Simulation summary

With LC-ωPBE+SOC, we obtain for In₂O₃ (indium(III) oxide) (space group P6₃/mmc, #194) (under an applied pressure of 6 GPa) an average volume per atom of 12.7 A^3/atom. In experiments on In2O3 (R-3c) at ambient pressure, the volume is 12.61 Å³/atom (diffraction).